Computed values

Q: What does rev-vdW-DF2 give for hcp Gd?
A: The spin magnetic moment of Gd is 7.21 Bohr magnetons.
When it is measured, the ordered moment is 6.44 μB (single crystal, for Gd, local 4f moment by spin density integration, below saturation at unstated measurement temperature, excludes conduction electron polarization, polarized neutron diffraction).

Task: estimate the PBE0 result for double perovskite Ba₂GdNbO₆ (I4/m).
Answer: spin magnetic moment of Gd 6.86 Bohr magnetons

Task: estimate the optB86b-vdW result for CsGdHgSe₃ (Cmcm).
Answer: spin magnetic moment of Gd 6.88 Bohr magnetons

Task: estimate the r²SCAN0 result for GdPdBi (F-43m).
Answer: spin magnetic moment of Gd 7.09 Bohr magnetons

Task: estimate the r²SCAN+rVV10 result for Gd5Si3 (P63/mcm).
Answer: spin magnetic moment of Gd 7.32 Bohr magnetons

Q: What does r²SCANh give for C14 GdRu₂?
A: The spin magnetic moment of Gd is 7.28 Bohr magnetons and the spin magnetic moment of Ru is 0.89 Bohr magnetons.

Q: What does optB88-vdW give for GdFe3(BO3)4 (R32)?
A: The spin magnetic moment of Gd is 6.82 Bohr magnetons and the spin magnetic moment of Fe is 3.77 Bohr magnetons.

Q: What does HSE06 give for Gd₄GaSbS₉ (Aea2)?
A: The spin magnetic moment of Gd is 6.99 Bohr magnetons.

Task: estimate the r2SCAN result for Gd3Ga5O12 (Ia-3d).
Answer: spin magnetic moment of Gd 6.88 Bohr magnetons

Q: What does rev-vdW-DF2 give for GdIn3 (Pm-3m)?
A: The spin magnetic moment of Gd is 7.00 Bohr magnetons.

Task: estimate the vdW-DF-cx result for scheelite-type LiGdF₄.
Answer: spin magnetic moment of Gd 6.83 Bohr magnetons

Task: estimate the rVV10 result for GdRh₂Si₂ (I4/mmm).
Answer: spin magnetic moment of Gd 7.01 Bohr magnetons

Task: estimate the vdW-DF-cx result for CsGdZnTe₃ (Cmcm).
Answer: spin magnetic moment of Gd 6.89 Bohr magnetons

Task: estimate the PBEsol result for GdAg2 (I4/mmm).
Answer: spin magnetic moment of Gd 6.99 Bohr magnetons

Task: estimate the PBEsol result for GdPt (Pnma).
Answer: spin magnetic moment of Gd 6.96 Bohr magnetons

Q: What does RPBE give for BaGd₂CuO₅ (Pnma)?
A: The spin magnetic moment of Gd is 6.82 Bohr magnetons and the spin magnetic moment of Cu is 0.54 Bohr magnetons.

Task: estimate the HSE06 result for Ba₂GdInSe₅ (Cmc2₁).
Answer: spin magnetic moment of Gd 7.00 Bohr magnetons

Q: What does vdW-DF2 give for NaCl-type GdN?
A: The spin magnetic moment of Gd is 6.84 Bohr magnetons.
Measurements on GdN (Fm-3m) find an ordered moment of 7 μB (film, 79.4 nm, for Gd, SQUID saturation magnetisation).

Q: What does r²SCAN+rVV10 give for Gd₂CuO₄ (I4/mmm)?
A: The spin magnetic moment of Gd is 6.84 Bohr magnetons and the spin magnetic moment of Cu is 0.48 Bohr magnetons.

Task: estimate the BEEF-vdW result for Ba₃Gd₂P₄S₁₆ (Pbcn).
Answer: spin magnetic moment of Gd 6.90 Bohr magnetons

Task: estimate the r²SCAN0 result for B2 GdRh.
Answer: spin magnetic moment of Gd 7.23 Bohr magnetons and spin magnetic moment of Rh 0.82 Bohr magnetons